DFT results

filled skutterudite LaOs₄Sb₁₂ was studied in DFT-r2SCAN, where its volume equals 24.2 A^3/atom.
Ge₄SSe₃ in No. 25 (at 1.5 GPa) was studied in B3PW91, where its computed band-gap energy equals 1.21 eV. In experiments on GeS0.25Se0.75 (alloy, Pnma), the band gap is 1.27 eV (nanostructure, diffuse reflectance).
the titanium tantalum niobium nitride TiTaNbN₃ in No. 44 (+2.4% biaxial strain in the (010) plane) was studied in DFT-r2SCAN, where its electronic density of states near the Fermi level (within about 0.2 eV) equals 0.320 states/eV per atom, its strain energy equals 21.26 meV/atom and its half-trace of the in-plane stress tensor (compression negative) equals 13.54 GPa.
T-YTaO₄ in No. 88 was studied in DFT-PBEsol, where its ΔHf equals -3.35 eV per atom. In the lab, YTaO4 (M' monoclinic, P2/c) shows a formation enthalpy of -2067 kJ/mol (powder, 298 K, oxide melt solution calorimetry with literature oxide enthalpies).
the potassium bismuth fluoride KBiF₆ in No. 132 was studied in WC, where its volume equals 18.1 A^3/atom. Experiment gives KBiF6 (P-4c2) a volume of 17.33 Å³/atom (diffraction).
Within PBEsol+D3, the magnesium cadmium tin oxide Mg₂CdSnO₄ in No. 6 (at 4 GPa) (remark: doubtful: the cells may differ in a second way, such as a distortion that only some of them made, so their differences needn't come from the stated change) is found to have a reciprocal of the direction-averaged inverse hole effective mass of 0.579 m0.
Mn2Fe3PdNi4 in P4mm (+1.5% uniaxial strain along [110]) was studied in DFT-PBE, where its volume equals 12.3 A^3/atom.
antifluorite Rb2Se in Fm-3m was studied in DFT-PBE, where its lowest optical phonon frequency at Γ (imaginary shown as negative) equals 74.73 cm-1.